First-principles data

With DFT (PBEsol), we obtain for La3YAl4O12 (Im-3m) a volume of 10.6 Å³/atom.
Calculations on SnZn2PSb (P4mm) with PET-OMat-S (machine-learned potential) yield a volume of 25.1 Å³/atom.
When unstrained Ga (Cmcm) is measured, the volume is 18.63 Å³/atom (220 K, diffraction). Calculations on Ga (I-43d) (uniaxial strain ∥ [111]: +0.8%) with DFT (PBEsol) yield a volume of 17.9 Å³/atom.
With PET-OMat-S (machine-learned potential), we obtain for Co4Pd (Immm) a volume of 11.9 Å³/atom.
Calculations on ordered K0.5Rb0.5H (P4/mmm) with DFT (PBEsol) yield a volume of 20.1 Å³/atom.
With DFT (PBE), we obtain for ordered MgS0.5Se0.5 (Ima2) a volume of 24.9 Å³/atom.
With PET-MAD-S 1.6 (machine-learned potential), we obtain for PbB2CGe (Ima2) (pressure: 9 GPa) a volume of 14.4 Å³/atom.
With DFT (PBEsol), we obtain for ordered Cu3P1.5As0.5 (R-3m) a volume of 15.4 Å³/atom.
With WC, we obtain for Ni2CoInSb (P3m1) a volume of 15.3 Å³/atom.
Calculations on ordered Ge1.5Si0.5C (P3m1) with GFN1-xTB (tight binding) yield a volume of 16.6 Å³/atom.
Calculations on CoPd (Pmm2) (opposite spins on successive (010) layers) with DFT (PBEsol) yield a volume of 12.7 Å³/atom.
Calculations on YInTeSe (R3m) with SevenNet-l3i5 (machine-learned potential) yield a volume of 32.7 Å³/atom.
Calculations on ordered Sn1.5Ge1.5N4 (P-6) ((0001) in-plane biaxial strain of -2%) with SevenNet-l3i5 (machine-learned potential) yield a volume of 14.4 Å³/atom.
With DFT (PBEsol), we obtain for Cu4Al3 (C2/m) ((001) in-plane biaxial strain of -2%) a volume of 12.6 Å³/atom.
Experiment gives unstrained Pt3Ag (Pm-3m) a volume of 14.83 Å³/atom (diffraction). Calculations on Pt3Ag (Cmmm) (uniaxial strain ∥ [001]: -1.5%) with EAM (force field) yield a volume of 15.0 Å³/atom.
With GFN1-xTB (tight binding), we obtain for B3NP2 (Imm2) ((100) in-plane biaxial strain of +2%) a volume of 10.1 Å³/atom.